BaAl2ZrO6 (I-42m) / GGA-PBEsol / cell volume per atom: 11 A^3/atom
Cu (Fm-3m) / EAM (force field) / cell volume per atom: 12 A^3/atom [experimental value: volume 11.79 Å³/atom (293 K, diffraction)]
orthorhombic ordered Ta0.5Nb0.5P (Pmm2, #25), (001)-plane biaxial strain: -3% / GGA-PBEsol / cell volume per atom: 15 A^3/atom
SnGeN2 (Ima2) / GGA-PBEsol / cell volume per atom: 14 A^3/atom
TlInAsBr (Fmmm) / PET-OMat-S (machine-learned potential) / cell volume per atom: 31 A^3/atom
trigonal ZrNb2MoN4 (P-3m1, #164), (11-20)-plane biaxial strain: -1% / GGA-PBEsol / cell volume per atom: 11 A^3/atom
Pd3Cu (Cmmm), -0.8% biaxial strain in the (001) plane / PET-OMAD-S (machine-learned potential) / cell volume per atom: 14 A^3/atom
hexagonal Ta5Si3 (P6_3/mcm, #193), (0001)-plane biaxial strain: +2% / PET-OMAD-S (machine-learned potential) / cell volume per atom: 16 A^3/atom [experimental value: unstrained Ta5Si3 (I4/mcm): volume 15.44 Å³/atom (diffraction)]
cubic PtSi (Pm-3m, #221) / PET-OMat-S (machine-learned potential) / cell volume per atom: 15 A^3/atom [experimental value: PtSi (Pnma): volume 14.79 Å³/atom (diffraction)]
tetragonal Cu2CoMnO4 (I-4m2, #119) / PET-OMat-S (machine-learned potential) (remark: doubtful: it relaxed to a cell whose proportions differ from the given one's by over 8%) / cell volume per atom: 10 A^3/atom
rhombohedral B2AsP (R3m, #160) / r²SCAN / cell volume per atom: 13 A^3/atom
rhombohedral Mg6ZnO7 (R-3m, #166), (0001)-plane biaxial strain: +2.4% / GGA-PBE / cell volume per atom: 10 A^3/atom
tetragonal SnZnO2 (P4mm, #99) / SevenNet-l3i5+D3(BJ) (machine-learned potential) / cell volume per atom: 16 A^3/atom
orthorhombic NbMo3O8 (C222, #21) / SevenNet-l3i5 (machine-learned potential) / cell volume per atom: 14 A^3/atom
SnSi5C6 (P3m1), +2.4% biaxial strain in the (0001) plane / GFN1-xTB (tight binding) / cell volume per atom: 12 A^3/atom
orthorhombic ordered Sn0.4Si0.1Ge0.5 (Imm2, #44), under uniaxial strain of +1.5% in the [010] direction / MACE-MPA-0 (machine-learned potential) / cell volume per atom: 28 A^3/atom